Computed values

formula, space group, case, theory, remark, result, experiment
LaTiAu2Ga, I-4m2, -, r2SCAN meta-GGA, -, resistivity at 300 K 108 μΩ cm, -
Mg6 S3 Se2 Te1, #1, -, GAM, doubtful, hole mass (harmonic mean over directions) 0.804 m_e, -
Co2 Fe1 Ga1, #225, "+1.5% uniaxial strain along [111], other dimensions held", DFT (PBEsol), -, "density of states within about 0.2 eV of the Fermi level 0.290 states/eV per atom; mean Fermi velocity 5.874 10⁵ m/s; spin polarisation near the Fermi level 52.23 %; largest spin moment on one atom 2.776 μB; energy relative to the unstrained cell 3.107 meV/atom; uniaxial stress, positive in tension 5.762 GPa", -
Al1 Hf1 Se1, #129, on the lattice of HfGaSe, r2SCAN meta-GGA, -, "density of states within about 0.2 eV of the Fermi level 0.394 states/eV per atom; Drude plasma energy (mean over directions) 4.474 eV; Drude plasma energy (in the basal plane) 5.369 eV; Drude plasma energy (along c) 1.547 eV; resistivity times mean free path, ρλ (mean over directions) 17.93 10⁻¹⁶ Ω m²; resistivity times mean free path, ρλ (in the basal plane) 13.21 10⁻¹⁶ Ω m²", -
ZrTiGe2O8, I-4, -, r2SCAN meta-GGA, -, static permittivity 23, -
C1 Mn2 Si2 Y2, #12, at 1.5 GPa, HISS, -, net moment 1.1 μB per atom, -
Sc4AlGaN2, P-6m2, on the lattice of Sc4InGaN2, HSE06 hybrid DFT, -, calculated band gap 0.0 eV, -
BaSrAu4, Immm, -, MACE-MPA-0 (machine-learned potential), -, lowest optical phonon at the zone centre (negative if imaginary) 24.70 cm⁻¹, -
AgAu2TeSe3I, Cm, -, TPSSh, -, calculated band gap 1.3 eV, -
TeO3, R-3c, +1.6% uniaxial strain along [0001], r²SCAN+D3(BJ), -, volume 11 Å³ per atom, unstrained TeO3 (R-3c): volume = 11.27 Å³/atom (diffraction)
Ga3 In1 N3 Sb1, #6, -, HSE06 hybrid DFT, -, energy of formation 0.1 eV per atom, -
zinc silicon nitride, #166, -, GLLB-SC, -, mean electron mass 0.44 electron masses, -